| crystal | symmetry | method | remark | result | expt. |
|---|---|---|---|---|---|
| LiScZrO4 | Pmc21 | the RPA on formation and cohesion (on PBEsol's orbitals) | from hcp Zr | RPA formation energy -3.37 eV/atom | - |
| Co2LiGe | Fm-3m | the RPA on formation and cohesion (on PBEsol's orbitals) | from ferromagnetic hcp Co | RPA formation energy -0.19 eV/atom | - |
| TiSrN2 | P4/nmm | the RPA on formation and cohesion (on PBEsol's orbitals) | from hcp Ti | RPA formation energy -1.42 eV/atom | - |
| L12 Pt3Sc | - | the RPA on formation and cohesion (on PBEsol's orbitals) | - | RPA formation energy -1.09 eV/atom | formation enthalpy = -0.98 eV/atom |
| V5SiB2 | I4/mcm | the RPA on formation and cohesion (on PBEsol's orbitals) | - | RPA formation energy -0.70 eV/atom; cohesive energy E_coh from ACFDT-RPA 5.76 eV/atom | - |
| YHSe | P-6m2 | the RPA on formation and cohesion (on PBE's orbitals) | - | RPA formation energy -1.64 eV/atom; cohesive energy E_coh from ACFDT-RPA 4.54 eV/atom | - |
| half-Heusler TiPtSn | F-43m | the RPA on formation and cohesion (on PBEsol's orbitals) | from hcp Ti and white Sn | RPA formation energy -0.90 eV/atom | - |
| LiSrN | P42/mmc | the RPA on formation and cohesion (on PBEsol's orbitals) | - | RPA formation energy -0.56 eV/atom; cohesive energy E_coh from ACFDT-RPA 3.16 eV/atom | - |
| ScYSi2 | Amm2 | the RPA on formation and cohesion (on PBEsol's orbitals) | - | RPA formation energy -0.82 eV/atom; cohesive energy E_coh from ACFDT-RPA 4.91 eV/atom | - |
| antiperovskite Ca3SbN | - | the RPA on formation and cohesion (on PBEsol's orbitals) | - | RPA formation energy -1.18 eV/atom; cohesive energy E_coh from ACFDT-RPA 3.59 eV/atom | - |
| PtLaGe3 | I4mm | the RPA on formation and cohesion (on PBEsol's orbitals) | - | RPA formation energy -0.71 eV/atom | - |
| NaLi2Sb | Fm-3m | the RPA on formation and cohesion (on PBEsol's orbitals) | - | RPA formation energy -0.69 eV/atom; cohesive energy E_coh from ACFDT-RPA 2.35 eV/atom | - |
| NaScC2O6 | R-3 | the RPA on formation and cohesion (on PBEsol's orbitals) | - | RPA formation energy -2.21 eV/atom; cohesive energy E_coh from ACFDT-RPA 5.51 eV/atom | - |
| PdYAs | P6_3mc | the RPA on formation and cohesion (on PBEsol's orbitals) | from grey As | RPA formation energy -1.27 eV/atom | - |
| TcNbSi | P-62m | the RPA on formation and cohesion (on PBEsol's orbitals) | - | RPA formation energy -0.64 eV/atom | - |
| BaCN2 | I4/mcm | the RPA on formation and cohesion (on r2SCAN's orbitals) | - | RPA formation energy -0.84 eV/atom; cohesive energy E_coh from ACFDT-RPA 5.45 eV/atom | BaCN2 (phase not stated): formation enthalpy = -0.692 eV/atom (298 K) |
| rock salt LaSb | - | the RPA on formation and cohesion (on PBE's orbitals) | - | RPA formation energy -1.38 eV/atom | formation enthalpy = -261.1 kJ/mol (300 K, direct-reaction isoperibol calorimetry) |
| Ni3B | Pnma | the RPA on formation and cohesion (on PBEsol's orbitals) | - | RPA formation energy -0.18 eV/atom | formation enthalpy = -88.9 kJ/mol, or -0.23 eV/atom (orthorhombic, 298 K) |
| Zn3Si2S7 | P1 | the RPA on formation and cohesion (on PBEsol's orbitals) | - | RPA formation energy -0.84 eV/atom; cohesive energy E_coh from ACFDT-RPA 3.40 eV/atom | - |
| Rh6SrAs4 | P-6m2 | the RPA on formation and cohesion (on PBEsol's orbitals) | from grey As | RPA formation energy -0.66 eV/atom | - |
| NiGa | P6/mmm | the RPA on formation and cohesion (on PBEsol's orbitals) | - | RPA formation energy -0.40 eV/atom | NiGa (Pm-3m): formation enthalpy = -89.81 kJ/mol, or -0.4654 eV/atom (powder, 298 K, direct synthesis calorimetry) |
| LiGa | Fd-3m | the RPA on formation and cohesion (on PBEsol's orbitals) | - | RPA formation energy -0.35 eV/atom; cohesive energy E_coh from ACFDT-RPA 2.41 eV/atom | formation enthalpy = -69 kJ/mol (by direct reaction calorimetry) |
| Co2YSi2 | I4/mmm | the RPA on formation and cohesion (on PBEsol's orbitals) | from ferromagnetic hcp Co | RPA formation energy -0.77 eV/atom | - |
| cubic BAs | - | the RPA on formation and cohesion (on PBEsol's orbitals) | from grey As | RPA formation energy -0.16 eV/atom | - |
| RuBaH8 | I-4m2 | the RPA on formation and cohesion (on PBE's orbitals) | - | RPA formation energy -0.22 eV/atom; cohesive energy E_coh from ACFDT-RPA 2.93 eV/atom | - |
| NaCaBN2 | Cmcm | the RPA on formation and cohesion (on PBEsol's orbitals) | - | RPA formation energy -1.00 eV/atom; cohesive energy E_coh from ACFDT-RPA 4.53 eV/atom | - |
| D019 Rh3Mo | P6_3/mmc | the RPA on formation and cohesion (on PBEsol's orbitals) | - | RPA formation energy -0.28 eV/atom; cohesive energy E_coh from ACFDT-RPA 5.94 eV/atom | - |
| AlCsO2 | Fd-3m | the RPA on formation and cohesion (on PBEsol's orbitals) | - | RPA formation energy -2.80 eV/atom; cohesive energy E_coh from ACFDT-RPA 4.97 eV/atom | - |
| ZrAu3 | Pmmn | the RPA on formation and cohesion (on PBEsol's orbitals) | from hcp Zr | RPA formation energy -0.53 eV/atom | - |
| ScYB4 | P6/mmm | the RPA on formation and cohesion (on PBEsol's orbitals) | - | RPA formation energy -0.76 eV/atom; cohesive energy E_coh from ACFDT-RPA 5.70 eV/atom | - |
| Mg2RuH6 | Fm-3m | the RPA on formation and cohesion (on PBE's orbitals) | - | RPA formation energy -0.33 eV/atom; cohesive energy E_coh from ACFDT-RPA 2.92 eV/atom | - |
| InCuPt2 | P4/mmm | the RPA on formation and cohesion (on PBEsol's orbitals) | from fcc In | RPA formation energy -0.43 eV/atom | - |